Computed values

C16H24Cl2N2O4 (P-1) | HSE06+D3 (remark: doubtful: two programs disagree under rVV10) | c-axis length 10.27 Å; vs observed: a = 5.124, b = 8.706, c = 10.451 Å (on the paper's own axes)
Ni2Al3 (I4/mmm), +1.2% uniaxial strain along [100] | r2SCAN | c-axis length 14.10 Å | ρ 5.287 g cm⁻³ | avg. NN distance rNN 2.460 Å | shortest center-to-vertex distance in the Al coordination polyhedron 2.437 Å | d_max from Al to its first coordination shell 3.001 Å | average strain perpendicular to the loading direction -0.507 %; vs observed: unstrained Ni2Al3 (P-3m1): density = 4.9 g/cm³
VTaTi2N2 (P4mm), -0.5% biaxial strain in the (100) plane | r2SCAN | c-axis length 7.436 Å | ρ 8.290 g cm⁻³ | avg. NN distance rNN 2.006 Å | shortest center-to-vertex distance in the Ta coordination polyhedron 2.085 Å | d_max from Ta to its first coordination shell 2.085 Å | ε⊥ (normal to the (100) plane) 0.462 %
MAX-phase GaTa2C, +0.75% uniaxial strain along [1-100] | r2SCAN | c-axis length 13.53 Å | ρ 12.93 g cm⁻³ | avg. NN distance rNN 2.335 Å | shortest center-to-vertex distance in the C coordination polyhedron 2.179 Å | d_max from C to its first coordination shell 2.185 Å | average strain perpendicular to the loading direction -0.203 %; vs observed: unstrained GaTa2C (P63/mmc): c = 13.57 Å (X-ray diffraction), density = 13.01 g/cm³ (X-ray diffraction)
C7H7ClO4 (P-1), at 1 GPa | r2SCAN+D3(BJ) (remark: doubtful: two programs disagree under rVV10) | c-axis length 12.76 Å | volume strain εV -6.139 %; vs observed: C7H7ClO4 (P-1): a = 3.729, b = 8.243, c = 13.056 Å (single crystal, 120 K, single-crystal diffraction, on the paper's own axes)
HfBaSb2O8 (P-3m1) | r2SCAN (remark: doubtful: two programs disagree under PBEsol) | c-axis length 7.341 Å | average distance from the Sb site to its 4 nearest neighbors 1.871 Å
Ga3Zn4CuY2 (P-4m2), -1% biaxial strain in the (100) plane | r2SCAN | c-axis length 10.40 Å | ρ 6.822 g cm⁻³ | avg. NN distance rNN 2.564 Å | shortest center-to-vertex distance in the Y coordination polyhedron 3.115 Å | d_max from Y to its first coordination shell 3.354 Å | ε⊥ (normal to the (100) plane) 0.670 %
HgGa4As4S (R3m), +2.4% biaxial strain in the (10-10) plane | HSE06 | c-axis length 51.04 Å | ρ 5.572 g cm⁻³ | avg. NN distance rNN 2.451 Å | shortest center-to-vertex distance in the Hg coordination polyhedron 2.594 Å | d_max from Hg to its first coordination shell 2.644 Å | ε⊥ (normal to the (10-10) plane) -1.419 %
trirutile lithium hexafluorotitanate, +2.4% biaxial strain in the (100) plane | r2SCAN | c-axis length 9.065 Å | ρ 3.023 g cm⁻³ | avg. NN distance rNN 1.909 Å | shortest center-to-vertex distance in the F coordination polyhedron 1.882 Å | ε⊥ (normal to the (100) plane) -1.976 %; vs observed: unstrained Li2TiF6 (P42/mnm): a = 4.63, c = 8.935 Å (diffraction)
NiFe2B (I-4), +1.5% uniaxial strain along [100] | r2SCAN | c-axis length 4.223 Å | ρ 7.758 g cm⁻³ | avg. NN distance rNN 2.133 Å | shortest center-to-vertex distance in the Ni coordination polyhedron 2.111 Å | d_max from Ni to its first coordination shell 2.730 Å | average strain perpendicular to the loading direction -0.520 %
uranium diantimonide (P4/nmm), +1.5% uniaxial strain along [100] | PBEsol | c-axis length 8.494 Å | ρ 10.38 g cm⁻³ | avg. NN distance rNN 3.054 Å | shortest center-to-vertex distance in the Sb coordination polyhedron 3.012 Å | d_max from Sb to its first coordination shell 3.217 Å | average strain perpendicular to the loading direction -0.609 %; vs observed: unstrained USb2 (anti-Cu2Sb type, P4/nmm): a = 4.27, c = 8.748 Å (single crystal); unstrained USb2 (tetragonal, P4/nmm): density = 10.04 g/cm³
CoIr9Ru2 (P4/mmm), -0.5% biaxial strain in the (100) plane | PBEsol | c-axis length 11.32 Å | ρ 20.30 g cm⁻³ | avg. NN distance rNN 2.659 Å | shortest center-to-vertex distance in the Co coordination polyhedron 2.650 Å | d_max from Co to its first coordination shell 2.682 Å | ε⊥ (normal to the (100) plane) 0.397 %
Ru5HfSi4 (P4/mmm) | r2SCAN (remark: doubtful) | c-axis length 15.20 Å
Tl2Cu2CaBa2O8 (I4/mmm), +1.6% uniaxial strain along [100] | r2SCAN | c-axis length 29.88 Å | ρ 7.277 g cm⁻³ | avg. NN distance rNN 2.106 Å | shortest center-to-vertex distance in the Cu coordination polyhedron 1.913 Å | d_max from Cu to its first coordination shell 1.954 Å | average strain perpendicular to the loading direction -0.470 %; vs observed: unstrained Tl2Cu2CaBa2O8 (2212, I4/mmm): density = 7.46 g/cm³ (theoretical density of ideal crystal); unstrained Tl2Cu2CaBa2O8 (I4/mmm): c = 29.318 Å
ZnZr4Hf (P4/mmm), -1.5% biaxial strain in the (100) plane | r2SCAN | c-axis length 12.32 Å | ρ 7.911 g cm⁻³ | avg. NN distance rNN 3.021 Å | shortest center-to-vertex distance in the Zn coordination polyhedron 2.890 Å | d_max from Zn to its first coordination shell 3.270 Å | ε⊥ (normal to the (100) plane) 1.525 %
C4H6N4O4 (R-3), at 2 GPa | r2SCAN+D3(BJ) (remark: doubtful: two programs disagree under rVV10) | c-axis length 5.974 Å; vs observed: C4H6N4O4 (R-3) at ambient pressure: a = 23.093, c = 6.603 Å (293 K, diffraction)
chalcopyrite CdSnP2 (I-42d), -2% biaxial strain in the (100) plane | HSE06 | c-axis length 11.35 Å | ρ 4.868 g cm⁻³ | avg. NN distance rNN 2.517 Å | shortest center-to-vertex distance in the P coordination polyhedron 2.499 Å | d_max from P to its first coordination shell 2.568 Å | ε⊥ (normal to the (100) plane) 2.149 %; vs observed: unstrained CdSnP2 (I-42d): a = 5.9, c = 11.513 Å (X-ray diffraction); unstrained CdSnP2 (chalcopyrite, I-42d): density = 4.853 g/cm³ (X-ray)
CaCuAsF (P4/nmm), -1% uniaxial strain along [100] | r2SCAN | c-axis length 9.120 Å | ρ 5.036 g cm⁻³ | avg. NN distance rNN 2.378 Å | shortest center-to-vertex distance in the Ca coordination polyhedron 2.309 Å | d_max from Ca to its first coordination shell 2.322 Å | average strain perpendicular to the loading direction 0.357 %
Ni2Ca5Sr3S12 (R32), -0.8% biaxial strain in the (11-20) plane | r2SCAN | c-axis length 13.39 Å | ρ 3.341 g cm⁻³ | avg. NN distance rNN 2.543 Å | shortest center-to-vertex distance in the Ca coordination polyhedron 2.737 Å | d_max from Ca to its first coordination shell 3.625 Å | ε⊥ (normal to the (11-20) plane) 0.651 %
Hg3MgS2Se2 (R3m) | PBEsol (remark: doubtful) | c-axis length 41.22 Å
palladium(II) metaarsenate (P-31m), -0.5% biaxial strain in the (10-10) plane | r2SCAN | c-axis length 4.629 Å | ρ 6.198 g cm⁻³ | avg. NN distance rNN 1.878 Å | shortest center-to-vertex distance in the Pd coordination polyhedron 2.206 Å | d_max from Pd to its first coordination shell 2.220 Å | ε⊥ (normal to the (10-10) plane) 0.415 %; vs observed: unstrained PdAs2O6 (P-31m): a = 4.82, c = 4.665 Å (290 K, X-ray powder diffraction)
TaVSiC3 (P3m1), -1% uniaxial strain along [1-100] | r2SCAN | c-axis length 8.175 Å | ρ 6.874 g cm⁻³ | avg. NN distance rNN 1.941 Å | shortest center-to-vertex distance in the Si coordination polyhedron 1.915 Å | d_max from Si to its first coordination shell 1.924 Å | average strain perpendicular to the loading direction 0.248 %
Co6Nb7 (R-3m), +1% uniaxial strain along [1-100] | r2SCAN | c-axis length 25.76 Å | ρ 9.067 g cm⁻³ | avg. NN distance rNN 2.527 Å | shortest center-to-vertex distance in the Nb coordination polyhedron 2.498 Å | d_max from Nb to its first coordination shell 3.170 Å | average strain perpendicular to the loading direction -0.257 %
barium manganese arsenide (I4/mmm), -2% biaxial strain in the (100) plane | PBEsol | c-axis length 12.76 Å | ρ 6.480 g cm⁻³ | avg. NN distance rNN 2.612 Å | shortest center-to-vertex distance in the Ba coordination polyhedron 3.349 Å | d_max from Ba to its first coordination shell 4.058 Å | ε⊥ (normal to the (100) plane) 1.214 %; vs observed: unstrained BaMn2As2 (tetragonal ThCr2Si2-type, I4/mmm): a = 4.169, c = 13.473 Å (single crystal, 293 K, single-crystal x-ray diffraction)
AuSbO2 (R-3m), -3% biaxial strain in the (0001) plane | r2SCAN (remark: doubtful) | c-axis length 18.85 Å | avg. NN distance rNN 2.101 Å
ordered Mg0.25Zn0.75Pt (I4/mmm), -1.2% biaxial strain in the (100) plane | r2SCAN | c-axis length 13.83 Å | ρ 14.52 g cm⁻³ | avg. NN distance rNN 2.639 Å | shortest center-to-vertex distance in the Zn coordination polyhedron 2.627 Å | d_max from Zn to its first coordination shell 2.877 Å | ε⊥ (normal to the (100) plane) 1.318 %
AlRu5Ti4 (P4/mmm), +2.4% uniaxial strain along [100] | r2SCAN | c-axis length 15.13 Å | ρ 8.327 g cm⁻³ | avg. NN distance rNN 2.636 Å | shortest center-to-vertex distance in the Ru coordination polyhedron 2.614 Å | d_max from Ru to its first coordination shell 2.707 Å | average strain perpendicular to the loading direction -0.497 %
ZrNbCAs (P-3m1), -1.2% biaxial strain in the (10-10) plane | r2SCAN | c-axis length 24.12 Å | ρ 7.443 g cm⁻³ | avg. NN distance rNN 2.382 Å | shortest center-to-vertex distance in the Nb coordination polyhedron 2.244 Å | d_max from Nb to its first coordination shell 2.290 Å | ε⊥ (normal to the (10-10) plane) 0.979 %
In8PdCe2 (P4/mmm), +3% uniaxial strain along [100] | PBEsol | c-axis length 11.92 Å | ρ 8.194 g cm⁻³ | avg. NN distance rNN 3.014 Å | shortest center-to-vertex distance in the In coordination polyhedron 2.756 Å | d_max from In to its first coordination shell 3.332 Å | average strain perpendicular to the loading direction -0.677 %; vs observed: unstrained In8PdCe2 (tetragonal Ho2CoGa8 type, P4/mmm): a = 4.688, c = 12.203 Å (single crystal, single-crystal X-ray diffraction)
Ga4ZnLiCo6 (I4/mmm), +0.5% biaxial strain in the (100) plane | r2SCAN | c-axis length 16.94 Å | ρ 8.556 g cm⁻³ | avg. NN distance rNN 2.426 Å | shortest center-to-vertex distance in the Li coordination polyhedron 2.461 Å | d_max from Li to its first coordination shell 2.842 Å | ε⊥ (normal to the (100) plane) -0.294 %
ScAl3N4 (R3m), -2.25% biaxial strain in the (11-20) plane | HSE06 | c-axis length 30.73 Å | ρ 3.424 g cm⁻³ | avg. NN distance rNN 1.883 Å | shortest center-to-vertex distance in the Sc coordination polyhedron 1.985 Å | d_max from Sc to its first coordination shell 2.104 Å | ε⊥ (normal to the (11-20) plane) 1.563 %
2H-NbS2 (P63/mmc), +1% uniaxial strain along [11-20] | r2SCAN+D3(BJ) | c-axis length 11.92 Å | ρ 4.527 g cm⁻³ | avg. NN distance rNN 2.468 Å | shortest center-to-vertex distance in the S coordination polyhedron 2.468 Å | d_max from S to its first coordination shell 2.475 Å | average strain perpendicular to the loading direction -0.242 %; vs observed: unstrained NbS2 (P63/mmc): a = 3.33, c = 11.95 Å (X-ray diffraction); unstrained NbS2 (hexagonal, P63/mmc): density = 4.41 g/cm³